First-principles data

- LaZnSiSb in P-3m1, trigonal: r2SCAN+rVV10 V/N 24.2 Å^3/atom
- Rb3TaS6 in P21: rev-vdW-DF2 V/N 27.8 Å^3/atom
- YHfSnN3 in Cm, monoclinic: r2SCAN+rVV10 V/N 16.7 Å^3/atom
- LiGa2AsSe2 in I-4m2: DFT-r2SCAN V/N 23.1 Å^3/atom
- ScAl(OH)2F4 in Imma: DFT-HSE06 V/N 14.0 Å^3/atom
- W2SiO6 in P1, triclinic, non-spin-polarized: DFT-r2SCAN V/N 11.8 Å^3/atom
- SrCu3O3 in C2/m, monoclinic: DFT-r2SCAN V/N 12.9 Å^3/atom
- AlF3 in R3m, rhombohedral: DFT-r2SCAN V/N 13.2 Å^3/atom; vs expt.: AlF3 (R-3c): volume 10.92 Å³/atom (diffraction)
- alpha-quartz SiO2 in P3221: DFT-r2SCAN V/N 12.7 Å^3/atom; vs expt.: volume 12.56 Å³/atom (diffraction)
- Mg2CrBi in Cmcm, orthorhombic: r2SCAN+rVV10 V/N 21.5 Å^3/atom
- InTiIrO5 in Pna21, orthorhombic: r2SCAN+U V/N 10.8 Å^3/atom
- MnHf2TaN5 in C2/m, monoclinic: DFT-r2SCAN V/N 11.0 Å^3/atom
- hexagonal close-packed W: DFT-r2SCAN V/N 16.3 Å^3/atom; vs expt.: W (Im-3m): volume 15.85 Å³/atom (298 K, diffraction)
- SbCNS3F6 in P-1, triclinic: r2SCAN+rVV10 V/N 15.6 Å^3/atom; vs expt.: volume 16.53 Å³/atom (173 K, diffraction)
- Ba2GeSiP4 in C2/c, monoclinic: DFT-r2SCAN V/N 25.4 Å^3/atom
- Ni2Pd3 in P4/nmm, tetragonal: DFT-r2SCAN V/N 13.3 Å^3/atom
- AlSi5B23 in P1, triclinic: r2SCAN+rVV10 V/N 9.7 Å^3/atom
- Sr11Ru10O33 in P-1: DFT-r2SCAN V/N 12.4 Å^3/atom
- Li5SbTe in I41md: r2SCAN+rVV10 V/N 19.8 Å^3/atom
- Ru2P2Se in Cmc21, orthorhombic: r2SCAN+rVV10 V/N 15.6 Å^3/atom
- Sc2Mg3Co3 in P21/m, monoclinic: DFT-r2SCAN V/N 17.7 Å^3/atom
- rutile HfO2, non-spin-polarized: r2SCAN+rVV10 V/N 12.5 Å^3/atom; vs expt.: HfO2 (P21/c): volume 11.53 Å³/atom (diffraction)
- EuCuO2 in R-3m, rhombohedral: DFT-r2SCAN V/N 16.4 Å^3/atom; vs expt.: volume 16.23 Å³/atom (diffraction)
- Fe2MnAl in P4/mmm, tetragonal: DFT-r2SCAN V/N 12.6 Å^3/atom